β1-trinickel silicide was studied in LDA, where its atomic volume equals 10.1 Å³ per atom. V2CAs MAX phase was studied in revPBE+D3, where its μ_spin(V) equals 0.00 μB. Within r²SCAN+D4, Cs2In2(Te4O10)(TeO3)2 in P-1, #2 is found to have a computed smallest direct band-gap energy Eg,dir of 3.60 eV. Measurements on ZrNi (Cmcm) find a formation enthalpy of -101 kJ/mol (298 K, direct synthesis calorimetry). B33 ZrNi was studied in RPBE, where its formation enthalpy equals -0.47 eV per atom. In the lab, CdSe (P63mc) shows a volume of 28.05 Å³/atom (diffraction). Within r2SCAN, wurtzite cadmium selenide is found to have an atomic volume of 28.9 Å³ per atom. Experiment gives GdVO4 (I41/amd) a volume of 13.63 Å³/atom (diffraction). GdVO4 in I41/amd was studied in PBE+D3, where its atomic volume equals 13.8 Å³ per atom. Cr (chromium) in Im-3m, #229 was studied in r²SCANh (remark: in its own antiferromagnetic order), where its magnetization M equals 0.00 μB/atom. Within r²SCANh, CuAl2-type iron digermanide is found to have a formation enthalpy of 0.15 eV per atom.